Calculated properties

1. potassium sodium niobium oxide KNaNb$_{2}$O$_{6}$ (R3m, #160): DFT-PBEsol G$_{VRH}$ 28.85 GPa, Hill Young's modulus E$_{H}$ 81.09 GPa, elastic stiffness constant C$_{11}$ 240.4 GPa, elastic stiffness constant C$_{12}$ 112.6 GPa, elastic stiffness constant C$_{13}$ 87.87 GPa, elastic stiffness constant C$_{33}$ 231.5 GPa [experiment: K0.5Na0.5NbO3 (alloy, Amm2): Young's modulus = 102 GPa (298 K, poled ceramic, constant field); KNaNb2O6 (alloy, Amm2): shear modulus = 47.2 GPa (resonant ultrasound spectroscopy)]
2. strontium nickel oxide Sr$_{3}$NiO$_{4}$ (R-3c, #167): DFT-PBEsol elastic stiffness constant C$_{44}$ 46.19 GPa, max. Γ phonon freq. (computed cell) 632.5 cm-1, maximum spin magnetic moment on a single atom 1.238 Bohr magnetons, Poisson's ratio (Voigt–Reuss–Hill average) 0.270, polycrystalline longitudinal elastic wave velocity v$_{l}$ 5.503 km s⁻¹, speed of sound (shear waves, polycrystal) 3.088 km s⁻¹
3. Mo-Ru-Ni compound Mo$_{2}$RuNi (P4/mmm, #123): r2SCAN+rVV10 calculated energy band gap 0.0 eV
4. CsK$_{2}$OCl (P4/mbm, #127): DFT (r2SCAN) (remark: doubtful) mean clamped-ion dielectric constant 2.726, long-wavelength refractive index n$_{∞}$ averaged over polarisation directions 1.651
5. Ba2SrInO (P4/mmm): DFT (r2SCAN) N(E) within ~0.2 eV of E$_{F}$ 0.686 states/eV per atom, free-carrier plasma energy averaged over all directions 2.812 eV, intraband plasma energy for polarisation parallel to the basal plane 2.577 eV, ħω_p,c 3.230 eV, bulk resistivity × MFP, directional mean 23.48 10⁻¹⁶ Ω m², ρ$_{0λ}$ within the basal plane 27.77 10⁻¹⁶ Ω m²
6. Li2HgSiS3Se (Cm): SevenNet-0 (machine-learned potential) ΔH$_{f}$ -0.8 eV atom⁻¹
7. W-Mo compound W$_{3}$Mo$_{5}$ (P-4m2, #115), at the lattice parameters of Ta$_{3}$Mo$_{5}$: DFT (r2SCAN) room-temperature resistivity 8 micro-ohm cm
8. Ge$_{3}$N$_{4}$ (I-43d, #220): M06-SX calculated smallest valence-to-conduction band gap at the same k-point 4.071 eV